{"compound": "cubic Mg₂Ge", "system": "Cu dopant on a Mg site (Cu_Mg), optimal growth conditions for forming the defect", "method": "r2SCAN with HSE06 band edges", "defect formation energy E^f for a mid-gap Fermi level [eV]": 0.88}
{"compound": "calcite-type ScBO₃", "system": "interstitial Sc (Scᵢ)", "method": "r2SCAN with HSE06 band edges", "0–0 transition energy for hole capture starting from charge state +2 [eV]": 4.34, "Franck–Condon shift for hole capture at charge +2 [eV]": 1.09, "average vibrational quantum for hole capture by a center of charge +2 [meV]": 76, "Huang–Rhys factor (lower bound) for hole capture in the +2 charge state": 14.3, "classical barrier height E_b for nonradiative h⁺ capture at q = +2 [eV]": 2.42, "PL band maximum ħω_max for radiative capture of a VBM hole in charge state +2 [eV]": 3.25}
{"compound": "SmZnSn (101̄4) surface", "space_group": "No. 194", "system": "top layer Zn, then Sn, Sn, Zn and 4 Sm", "method": "DFT (r2SCAN)", "vertical relaxation of surface zinc (negative towards the centre of the slab) [Å]": -0.53}
{"compound": "Gd₂CuO₄ (100) surface", "space_group": "No. 64", "system": "top layer half a layer of CuO₂, then Gd, from the bulk band edges", "method": "DFT (r2SCAN)", "VBM depth below vacuum [eV]": 6.05}
{"compound": "Na2BeSiO4", "space_group": "P21/c", "system": "Si on Be's site", "method": "r2SCAN with HSE06 band edges", "remark": "further charges may be stable", "0–0 transition energy for hole capture starting from charge state 0 [eV]": 4.44, "Franck–Condon shift for hole capture at charge 0 [eV]": 2.51, "average vibrational quantum for hole capture by a center of charge 0 [meV]": 59, "classical barrier height E_b for nonradiative h⁺ capture at q = 0 [eV]": 0.37, "PL band maximum ħω_max for radiative capture of a VBM hole in charge state 0 [eV]": 1.93, "FWHM at room temperature of the luminescence from hole capture by a centre of charge 0 [eV]": 1.00}
{"compound": "Ba2LaBiO6", "space_group": "C2/m", "system": "Bi vacancy", "method": "r2SCAN with HSE06 band edges", "unpaired-spin count for q = +3": 0.00, "unpaired-spin count for q = +2": 1, "unpaired-spin count for q = +1": 0.00, "unpaired-spin count for q = -1": 0.00, "unpaired-spin count for q = -3": 0.00, "unpaired-spin count for q = -5": 0.00}
{"compound": "rhombohedral CuFeO₂ (011̄5) surface", "system": "top layer half a layer of Cu, then O, from the bulk band edges", "method": "r2SCAN+U", "CBM depth below vacuum [eV]": 4.05}
{"compound": "GaAlP₂", "space_group": "No. 115", "system": "antisite Ga on the Al sublattice (Ga_Al), optimal growth conditions for forming the defect", "method": "r2SCAN with HSE06 band edges", "energy of formation for net charge 0 with the electron chemical potential at the VBM [eV]": 0.01}
{"compound": "L21 Rh₂MnAl (111) surface", "system": "top layer Mn, then Rh", "method": "DFT (r2SCAN)", "work function [eV]": 3.94}
{"compound": "Zn₀.₈₅₇Pb₀.₁₄₃Te", "space_group": "No. 216", "system": "randomly mixed alloy", "method": "hybrid DFT (HSE06)", "remark": "The cell didn't keep the structure that is given, since its atoms moved up to 1.4 Å from their sites, so its values are those of a distorted form", "calculated energy band gap [eV]": 1.74}
{"compound": "Ba₇Ga₄Sb₉ (010) surface", "space_group": "No. 59", "system": "top layer Ba, then Sb and 2 Sb", "method": "r2SCAN+rVV10", "specific surface energy [J/m^2]": 0.60}
{"compound": "La₂O₂(O₂)", "space_group": "No. 12", "system": "(111̄) surface plane, top layer O, then O and La, from the bulk band edges", "method": "DFT (r2SCAN)", "CBM depth below vacuum [eV]": 1.36}
{"compound": "kesterite Cu₂MgSnSe₄", "method": "DFT (r2SCAN)", "calculated energy band gap [eV]": 0.27}
{"compound": "Sr₃InRhO₆", "space_group": "No. 167", "system": "Sn dopant on an In site (Sn_In)", "method": "r2SCAN with HSE06 band edges", "FWHM at room temperature of the luminescence from hole capture by a centre of charge 0 [eV]": 0.67}
{"compound": "B2 IrAl (110) surface", "space_group": "No. 221", "system": "top layer IrAl, then IrAl", "method": "DFT (r2SCAN)", "average surface stress (f_xx + f_yy)/2 (positive in tension) [N/m]": 5.0}
{"compound": "Cu₂Cd₀.₅Fe₀.₅GeSe₄", "space_group": "No. 121", "system": "randomly mixed alloy", "method": "DFT (r2SCAN)", "mean abs. μ_spin in Fe spheres [μB]": 3.29}
{"compound": "Y₂Zn₃Ge (001) surface", "space_group": "No. 69", "system": "top layer half a layer of Y, then ZnGe", "method": "DFT (r2SCAN)", "work function [eV]": 2.98}
{"compound": "SmCrGe₃ (0001) surface", "space_group": "No. 194", "system": "top layer Cr, then SmGe₃", "method": "DFT (r2SCAN)", "work function [eV]": 3.87}
{"compound": "C₆H₁₄Cl₂Na₂O₉S₂", "space_group": "No. 15", "method": "r2SCAN+rVV10", "layer height h from lowest to highest nucleus [Å]": 12.16, "interlayer d-spacing of the bulk [Å]": 13.43, "closest interlayer contact distance [Å]": 2.97}
{"compound": "MgV₂O₄", "space_group": "No. 88", "system": "neutral missing O atom (Va_O), μ_O at the O-rich limit", "method": "r2SCAN+U", "change in net magnetic moment [μB]": 0.0}
{"compound": "TiSi2-type RuAl₂", "system": "Alᵢ diffusion, path: the easiest", "method": "r2SCAN on a learned potential's paths", "remark": "The barrier in all three directions came out 0.06 eV below that of the easiest path, which can't be so. The two calculations differ in their size corrections or in the hops that they took to DFT, and both are that unsure", "migration barrier [eV]": 0.48}
{"compound": "CsErZnSe₃", "space_group": "No. 63", "system": "F dopant on a Se site (F_Se), Wyckoff site 8f, x = 0, y = 0.38, z = 0.56", "method": "hybrid DFT (HSE06)", "remark": "4f levels left out", "E(+1/-1) - E_VBM [eV]": 2.24, "E_CBM - E(+1/-1) [eV]": 0.81}
{"compound": "AuAsO4", "space_group": "C2/c", "system": "S on O's site, site 8f at 0.02 0.23 0.07", "method": "hybrid DFT (HSE06)", "E(+1/0) - E_VBM [eV]": 0.60, "E_CBM - E(+1/0) [eV]": 3.11}
{"compound": "Ca5Ga2As6", "space_group": "Pbam", "measured": "volume 23.90 Å³/atom (diffraction)", "method": "DFT (r2SCAN)", "atomic volume [Å³ per atom]": 23.9}